Calculated properties

Measurements on Cu2InGaTe4 (alloy, I-42d) find a band gap of 1.27 eV (film, optical absorption).
Task: estimate the HSE06+D3 result for Cu2InGaTe4 (space group I-4).
Answer: calculated least direct gap 1.42 eV, density 6.18 g/cm³ and energy above competing phases 4 meV/atom

Q: What does DFT-HSE06 give for spinel CdAl2O4 (space group Fd-3m)?
A: The calculated least direct gap is 4.49 eV and the calculated band gap with spin-orbit coupling is 4.49 eV.

Task: estimate the DFT-HSE06 result for tetragonal MgAl₂SiN₄ (space group I4̄2m).
Answer: calculated least direct gap 4.68 eV

Task: estimate the r²SCANh result for tetragonal Cu₂GaBS₄ (space group I4̄).
Answer: calculated least direct gap 2.91 eV, calculated band gap with spin-orbit coupling 2.91 eV, density 4.29 g/cm³ and energy above competing phases 9 meV/atom

Q: What does DFT-HSE06 give for CaSc2O4 (space group Cmcm)?
A: The calculated least direct gap is 4.69 eV.

Q: What does DFT-HSE06 give for KOsF6 (space group R-3)?
A: The calculated least direct gap is 3.81 eV and the calculated band gap with spin-orbit coupling is 3.37 eV.

Task: estimate the DFT-HSE06 result for rhombohedral Sb₃AsTe₆ (space group R3m).
Answer: calculated least direct gap 0.47 eV and calculated band gap with spin-orbit coupling 0.09 eV

In experiments on SrCu2GeS4 (trigonal), the band gap is 2.8 eV.
Task: estimate the DFT-HSE06 result for trigonal SrCu₂GeS₄ (space group P3₂21).
Answer: calculated least direct gap 2.45 eV and calculated band gap with spin-orbit coupling 2.38 eV

Task: estimate the r²SCANh result for Lu2MoO6 (space group C2/c).
Answer: calculated least direct gap 2.99 eV, density 8.24 g/cm³ and energy above competing phases -30 meV/atom

In the lab, HgGa2S4 (I-4) shows a smallest direct gap of 2.84 eV, a band gap of 2.79 eV (indirect) and a density of 4.95 g/cm³ (direct experimental density, not x-ray).
Task: estimate the r²SCANh result for defect chalcopyrite mercury thiogallate.
Answer: calculated least direct gap 2.68 eV, calculated band gap with spin-orbit coupling 2.66 eV, density 4.87 g/cm³ and energy above competing phases -30 meV/atom

Q: What does DFT-HSE06 give for boron oxide-I?
A: The calculated least direct gap is 8.73 eV.

Q: What does DFT-HSE06 give for triclinic CeHf₃O₈ (space group P1̄)?
A: The calculated least direct gap is 3.94 eV.

Task: estimate the DFT-HSE06 result for trigonal Rb₂AgRhCl₆ (space group P3̄m1).
Answer: calculated least direct gap 2.85 eV and calculated band gap with spin-orbit coupling 2.76 eV

Q: What does DFT-HSE06 give for monoclinic Li₂ZnGeO₄ (lithium zinc germanate) (space group Pc)?
A: The calculated least direct gap is 5.09 eV.

Q: What does HSE06+D3 give for tetragonal CsNaTe (space group P4/nmm)?
A: The calculated least direct gap is 3.22 eV, the density is 4.22 g/cm³ and the energy above competing phases is -51 meV/atom.

Task: estimate the DFT-r2SCAN result for tetragonal ZrF₄ (zirconium tetrafluoride) (space group P4₂/m).
Answer: calculated least direct gap 5.83 eV